trigonal In$_7$GaSe$_4$S$_4$ (P3m1), -0.75% strain applied along the [0001] axis / r2SCAN+D3(BJ) / effective mass of electrons 0.18 m_e
cubic Nb$_7$Ni (Im$\bar{3}$m) / WC / cell volume per atom 16.8 A^3/atom
rhombohedral Ru$_3$Cu$_2$Si$_5$ (R$\bar{3}$m) / DFT (r2SCAN) / mass density 7.610 g cm⁻³ / mean nearest-neighbor separation 2.509 Å / a-axis lattice constant 4.105 Å / c lattice constant 25.61 Å / mean Cu-site bond distance (CN = 8) 2.527 Å
trigonal MgSnCl$_6$ (P312) / MACE-MPA-0 (machine-learned potential) / isotropic shear modulus μ (Hill approximation) 15.81 GPa / Hill-averaged Young's modulus 40.01 GPa / second-order elastic constant C$_{11}$ 48.69 GPa / second-order elastic constant C$_{12}$ 18.97 GPa / second-order elastic constant C$_{13}$ 16.12 GPa / second-order elastic constant C$_{33}$ 56.11 GPa
Fr2NiH4 (I4/mmm) / DFT (PBEsol) (remark: doubtful) / average ε$_∞$ 3.492 / direction-averaged n(0) 1.869
monoclinic C$_6$H$_4$Br$_2$O$_2$Se (Pc) / r2SCAN+rVV10 (remark: doubtful: it includes the strain energy of another functional's geometry) / ΔE$_f$ -0.14 eV atom⁻¹
C28H20F4N6 (P21/m), at 3 GPa / DFT-LDA / cell volume per atom 8.2 A^3/atom; vs measured: C28H20F4N6 (P21/m) at ambient pressure: volume = 10.41 Å³/atom (300 K, diffraction)
Ti3Ag (Pm-3m) / DFT (r2SCAN) / mass density 6.136 g cm⁻³ / mean nearest-neighbor separation 2.887 Å / a-axis lattice constant 4.083 Å / mean Ag-site bond distance (CN = 12) 2.887 Å
triclinic C$_{11}$H$_{20}$N$_2$S$_3$ (P1) / SevenNet-0+D3(BJ) (machine-learned potential) / isotropic shear modulus μ (Hill approximation) 6.10 GPa / Hill-averaged Young's modulus 16.05 GPa / Voigt-Reuss-Hill Poisson ratio ν$_{VRH}$ 0.316
1:2 ordered perovskite Ba$_3$MgTa$_2$O$_9$, at 9 gigapascals / hybrid DFT (HSE06) / a-axis lattice constant 5.668 Å / c lattice constant 6.968 Å / mass density 8.072 g cm⁻³ / mean nearest-neighbor separation 2.131 Å / distance from barium to the closest atom in its first coordination shell 2.823 Å / largest Ba–ligand distance in the first coordination shell 2.865 Å; vs measured: Ba3MgTa2O9 (1:2 ordered hexagonal perovskite, P-3m1) at ambient pressure: density = 7.636 g/cm³ (theoretical density from lattice parameters); Ba3MgTa2O9 (hexagonal perovskite, P-3m1) at ambient pressure: a = 5.774, c = 7.095 Å (ceramic, 298 K)
cubic HfV (Pm$\bar{3}$m), noncoplanar tetrahedral spin state / DFT (PBEsol) / mean nearest-neighbor separation 2.824 Å
tetragonal MnOF (P4$_1$2$_1$2) / DFT (r2SCAN) (remark: not the ground state) / net magnetic moment μ 1.33 μ_B/atom